PET-OMat-S+D3(BJ) (machine-learned potential) gives BeCd3Se2Te2 (#25) a volume of 28.1 Å³ per atom.
DFT (PBEsol) predicts that Mo3Al5 (#65) has a volume of 14.9 Å³ per atom.
r²SCAN+rVV10 gives MgGaAlSe2Te2 (#5) a volume of 28.5 Å³ per atom.
r²SCAN+SOC gives Zr3C (#12) a volume of 19.3 Å³ per atom.
DFT (PBEsol) predicts that PtRhCuAl3 (#25) has a volume of 16.0 Å³ per atom.
DFT-LDA predicts that LiCaP (P63/mmc) has a volume of 18.1 Å³ per atom.
DFT (PBEsol) predicts that Ti2TaBi (#123) has a volume of 18.4 Å³ per atom.
DFT-LDA predicts that MoRuHg (#107) has a volume of 16.0 Å³ per atom.
PET-MAD-S 1.6 (machine-learned potential) gives CuBC4N4 (P-43m) (-0.8% biaxial strain in the (001) plane) a volume of 15.6 Å³ per atom.
HSE03 gives PtCo2 (#63) a volume of 13.5 Å³ per atom.
When unstrained WS2 (R3m) is measured, the volume is 17.74 Å³/atom (diffraction). PET-OMat-S+D3(BJ) (machine-learned potential) predicts that 3R-WS2 (R3m) (+1% uniaxial strain along [11-20]) has a volume of 17.7 Å³ per atom.
SevenNet-0 (machine-learned potential) gives TiV2Au (#216) a volume of 15.5 Å³ per atom.